DFT results

Q: What does DFT (PBEsol) give for AgCd2AlTe4 (I-42m) (at 1.5 GPa) (remark: doubtful)?
A: The mean high-frequency relative permittivity is 8.946 and the zero-frequency electronic refractive index (directional average) is 2.991.

Task: estimate the HSE06 hybrid DFT result for CdAg2SiSeTe3 (Cm, monoclinic).
Answer: calculated smallest direct gap 1.096 eV

Q: What does HSE06 hybrid DFT give for Sn4Pt (Ccce, orthorhombic)?
A: The calculated electronic band gap is 0.00 eV.
Measurements on Sn4Pt (Ccce) find a band gap of 0 eV (orthorhombic Sn4Pt type, metallic, no gap).

Q: What does r2SCAN meta-GGA give for Lu4O (Pm-3m, cubic)?
A: The ħω_p (directional average) is 3.889 eV and the ⟨ρλ⟩ (orientational average) is 10.94 10⁻¹⁶ Ω m².

Q: What does PET-OMAD-S (machine-learned potential) give for A15 V3Ge (ε = -1.5% along [001], all other strain components zero)?
A: The lowest ω_opt(Γ) (< 0 if imaginary) is 139.3 cm⁻¹.

Task: estimate the HSE06 hybrid DFT result for Ag2TlPO4 (I-42m) (remark: doubtful).
Answer: lowest ω_opt(Γ) (< 0 if imaginary) 32.04 cm⁻¹

Q: What does HSE06 hybrid DFT give for La2Mg3Sr (P4/mmm, tetragonal) (remark: doubtful: it includes the strain energy of another functional's geometry)?
A: The E_form is -0.13 eV/atom.

Task: estimate the SCAN+rVV10 result for Al5GaP5As (Cm, monoclinic) ((001) biaxial strain, ε = -1%).
Answer: mean atomic volume 20.4 A^3/atom

Q: What does DFT-LDA give for L21 InCu2Lu?
A: The E_form is -0.34 eV/atom.

Task: estimate the r²SCAN+rVV10 result for CuNi2Fe (P4/mmm, tetragonal) (with the lattice vectors of FePd2Cu).
Answer: net magnetic moment μ 1.12 μB per atom

Task: estimate the r2SCAN meta-GGA result for Cu5Ge (R32, rhombohedral) ((0001) biaxial strain, ε = +0.8%) (remark: without LO-TO splitting).
Answer: top zone-centre optical mode 245 cm⁻¹

Task: estimate the HSE06 hybrid DFT result for Pd3Se2 (R32, rhombohedral).
Answer: mean density of states in a window of roughly ±0.2 eV centred on EF 0.290 states/eV per atom, G_Hill 34.49 GPa, polycrystalline Young's modulus (Hill) 92.23 GPa, stiffness matrix element C11 145.3 GPa, stiffness matrix element C12 91.82 GPa and stiffness matrix element C13 56.48 GPa